Simulation summary

Formula	Space group	Case	observed	Functional	Result
Na2Ti2Sb2O	I4/mmm	-	volume 20.40 Å³/atom (diffraction)	vdW-DF-cx	V/N 20.1 Å³ per atom
RbSb	P2_12_12_1	after r2SCAN+rVV10 structural relaxation	band gap 0.88 eV	CAM-B3LYP	calculated direct band gap 3.49 eV